Computed values

- ZrAuNi4 [F-43m]: SevenNet-0 (machine-learned potential) atomic volume 13.4 Å³ per atom
- Mg6STeSe4 [C2/m]: DFT (PBEsol) atomic volume 20.7 Å³ per atom
- BeCd3S4 [I-42m]: DFT (PBEsol) atomic volume 21.5 Å³ per atom
- FeCo2 [P21/m]: MEAM (force field) atomic volume 11.4 Å³ per atom
- Ba2Pt6GeAs [R-3m]: MACE-MPA-0 (machine-learned potential) atomic volume 22.2 Å³ per atom
- La2Ni2O5 [P42/m]: LDA+U atomic volume 12.4 Å³ per atom
- RbKMg2BiSb [Imm2]: DFT (PBEsol) atomic volume 33.2 Å³ per atom
- TiWCu [P4/nmm]: r2SCAN meta-GGA atomic volume 14.6 Å³ per atom
- MnAuCuAl [F-43m]: PET-OMat-S (machine-learned potential) atomic volume 14.7 Å³ per atom
- RhPtNiGa [F-43m]: DFT (PBEsol) atomic volume 13.1 Å³ per atom
- Cs2IrCl4Br2 [I4/mmm]: r2SCAN meta-GGA atomic volume 31.4 Å³ per atom
- YURh4B4C2 [Cmmm]: HSE06 hybrid DFT atomic volume 12.1 Å³ per atom
- Na2ZnPH [P21/m]: HSE06 hybrid DFT atomic volume 17.2 Å³ per atom
- Sc2Te [I4/mmm]: DFT (PBEsol) atomic volume 21.9 Å³ per atom
- LaTl5Te4 [C2/m]: r2SCAN meta-GGA atomic volume 38.4 Å³ per atom
- NbV2Cr [C2/m]: HSE06 hybrid DFT atomic volume 13.9 Å³ per atom
- CaRh2Ge2 [I4/mmm]: r2SCAN+rVV10 atomic volume 17.7 Å³ per atom
- NiSe2 [I41/amd]: DFT (PBEsol) atomic volume 19.1 Å³ per atom [observed: NiSe2 (Pa-3): volume 17.65 Å³/atom (diffraction)]
- RuNiPt4 [Amm2]: SevenNet-0 (machine-learned potential) atomic volume 14.6 Å³ per atom
- InGaWO6 [P-421m]: DFT (PBEsol) atomic volume 11.3 Å³ per atom
- Pd3S2 [R32]: DFT (PBEsol) atomic volume 16.7 Å³ per atom
- CdHgSiSe4 [I-4]: HSE06 hybrid DFT atomic volume 26.7 Å³ per atom
- Mg2YCu2Ge2 [R-3m]: MACE-MPA-0 (machine-learned potential) atomic volume 18.4 Å³ per atom
- HfS2 [R-3m]: rev-vdW-DF2 atomic volume 22.5 Å³ per atom